Computed values

crystal, symmetry, system, functional, remark, result, observed
Pb4SnSTe4, Cm, -, DFT (LDA), doubtful: it includes the strain energy of another functional's geometry, ΔHf -0.37 eV/atom, -
ScFe4Ga4Al4, I4/mmm, -, DFT (LDA), -, density of electronic states g(E) within roughly 0.4 eV on either side of the Fermi level 0.625 states/eV per atom; spin polarization near the Fermi level -21.23 %; maximum atom-resolved spin moment 1.231 Bohr magnetons, -
SrMg2O3, Immm, "(100) slab, t_film = 5.0 Å", HISS+SOC, -, calculated direct band gap 3.372 eV, -
AlB2, P6/mmm, "(10-11) surface, 10.2 Å film", HISS, doubtful, workfunction 4.27 eV, -
CaScHf2N4, Imma, -, DFT (r2SCAN), -, density of electronic states g(E) within roughly 0.4 eV on either side of the Fermi level 0.163 states/eV per atom, -
B20 PtAl, P213, "(001) slab, t_film = 9.7 Å", DFT (PBEsol), -, workfunction 4.58 eV, -
CoNi4, I4/m, "(100) slab, t_film = 8.2 Å", DFT (PBEsol), -, total magnetic moment per atom 0.89 μB/atom, -
Ag3PS4, Pmn21, -, TASK, -, calculated widest band gap in the vicinity of the Fermi level 2.300 eV; calculated E_LUMO − E_HOMO 2.300 eV, "optical gap = 2.43 eV (at room temperature, by diffuse reflectance)"
Pt2Ag, I4/mmm, "Au substituting for Pt, 1 in 18", DFT (PBEsol), -, substitutional energy -0.02 eV, -
SrIn5, P6/mmm, "(10-10) slab, t_film = 9.0 Å", BLYP, -, workfunction 3.24 eV, -
Ti4InGeC2, P-6m2, "(11-20) slab, t_film = 6.2 Å", HISS, -, density of electronic states g(E) within roughly 0.2 eV on either side of the Fermi level 0.353 states/eV per atom, -
Mg2CdY3PtCu2, Amm2, -, rSCAN, doubtful: it includes the strain energy of another functional's geometry, Mg3Y3PtCu2–Cd3Y3PtCu2 mixing energy (P-62m endmembers as reference) -8.562 meV/atom, -
RuIr3, Pm-3m, "(111) surface, 8.8 Å film", DFT (LDA), doubtful, density of electronic states g(E) within roughly 0.2 eV on either side of the Fermi level 1.112 states/eV per atom, -
Sr2MgIr4Sb3, C222, "Pt substituting for Ir (site 1 of 3), 1 in 12", DFT (LDA), -, density of electronic states g(E) within roughly 0.4 eV on either side of the Fermi level 0.566 states/eV per atom, -
monoclinic copper germanium sulfide, Cc, -, hybrid DFT (HSE06), -, density ρ 4.404 g cm⁻³; average distance from each atom to its closest neighbor 2.243 Å; unit-cell parameter a 6.455 Å; lattice parameter b 11.32 Å; unit cell dimension c 6.442 Å; conventional unit cell angle β 108.5 degrees, "density = 4.36 g/cm³, a = 6.439, b = 11.307, c = 6.42 Å (polycrystal, powder XRD, on the paper's own axes)"
ordered Ga0.75Al0.25P0.25As0.75, P3m1, "(11-20) slab, t_film = 5.9 Å", DFT (r2SCAN), -, IP 5.68 eV, -
LaAg5F8, I-4m2, -, PET-MAD-S 1.6 (machine-learned potential), -, incompressibility 69 GPa, -
Sr2UCu2S5, C2/m, -, DFT (PBEsol), -, maximum atom-resolved spin moment 1.739 Bohr magnetons, -
Ti8PbSi3N4, R-3m, -, hybrid DFT (HSE06), -, density of electronic states g(E) within roughly 0.4 eV on either side of the Fermi level 0.519 states/eV per atom, -
Ta5W3, R32, -, DFT (PBEsol), -, density of electronic states g(E) within roughly 0.4 eV on either side of the Fermi level 0.986 states/eV per atom; alloy formation energy referenced to the Pm-3n phases of tungsten and tantalum 11.21 meV/atom, -
Ba2SrPd9, C2/m, "neutral interstitial strontium (Sr_i), cell size N_atoms = 36", DFT (PBEsol), doubtful: it relaxed to a cell whose proportions differ from the given one's by over 8%, density of electronic states g(E) within roughly 0.4 eV on either side of the Fermi level 0.573 states/eV per atom, -
FeMn2CoNi8, P-31m, -, DFT (PBEsol), -, total magnetic moment per atom 1.12 μB/atom, -
ordered GeS0.5Te0.5, P21/m, "(010) slab, t_film = 10.0 Å", DFT (LDA), doubtful: it includes the strain energy of another functional's geometry, surface formation energy 0.40 J/m², -
MnPdTe4, C2/m, "(010) slab, t_film = 8.0 Å", hybrid DFT (HSE06), doubtful: it includes the strain energy of another functional's geometry, surface formation energy 0.45 J/m², -